Computed values

[DFT (PBEsol)] rhombohedral ZnAuGaO4 [No. 160]: a-axis lattice constant = 3.383 angstrom, unit cell dimension c = 24.89 angstrom, mass per unit volume = 7.998 g/cm^3, average nearest-neighbour interatomic distance = 1.999 angstrom
[DFT (PBE)] monoclinic NbVO5 [No. 8], ε_biax = +3% in the (001) plane: computed energy gap = 1.57 eV
[WC] rhombohedral InAlO3 [No. 155]: computed direct gap Eg,dir = 2.783 eV
[DFT (PBE)] NbO2 [Fm-3m], at 6 GPa: atomic volume = 10.4 Å^3/atom [expt.: NbO2 (I41/a) at ambient pressure: volume = 11.72 Å³/atom (diffraction)]
[SevenNet-l3i5 (machine-learned potential)] Pb3Sn [R3m]: atomic volume = 42.6 Å^3/atom
[DFT (PBEsol)] ScInGa2O6 [P-3m1]: bulk elastic modulus = 191 GPa
[GFN1-xTB (tight binding)] cubic AlAs [No. 205]: isotropic shear modulus μ (Hill approximation) = 35.25 GPa, Young's modulus (Voigt–Reuss–Hill average) = 89.94 GPa, relative energy vs. the wurtzite polymorph = 17.57 meV atom⁻¹, Poisson's ratio (Hill) = 0.276, estimated Vickers hardness (empirical correlation) = 5.323 GPa, longitudinal wave velocity of the polycrystalline aggregate = 5.107 km s⁻¹ [expt.: AlAs (F-43m): shear modulus = 44 GPa, Young's modulus = 116 GPa, Knoop hardness = 5 GPa, longitudinal speed of sound = 5.7 km/s (approximate, derived from GaAs/AlAs superlattice line frequencies with elastic model, along growth axis, Raman folded acoustic phonons); AlAs (zincblende, F-43m): Poisson's ratio = 0.3]
[PBE+D3(BJ)] Mo4Te3S5 [Cm], -0.5% biaxial strain in the (100) plane: largest Mo–ligand distance in the first coordination shell = 2.724 angstrom, perpendicular strain ε⊥ along the (100) normal = 0.220 %
[DFT (PBE)] hexagonal TiZrN2 [No. 187], ε_biax = +3% in the (10-10) plane: average DOS within approximately ±0.2 eV of the Fermi level = 0.317 states/eV per atom, average vF = 4.911 10⁵ m/s, ΔE vs. the undeformed cell = 32.27 meV atom⁻¹, avg. in-plane stress (+ = tension) = 14.55 GPa
[HSE06@PBE] CuPt-ordered GaAlAs2 [No. 160]: computed direct gap Eg,dir = 1.375 eV
[GW (G₀W₀@PBE)] CdF2 [P42/mnm]: computed energy gap = 5.55 eV [expt.: CdF2 (Fm-3m): optical gap = 8.0 eV (reflection spectroscopy)]
[PBE+D3(BJ)] orthorhombic SrPbAsI [No. 25]: computed energy gap = 0.20 eV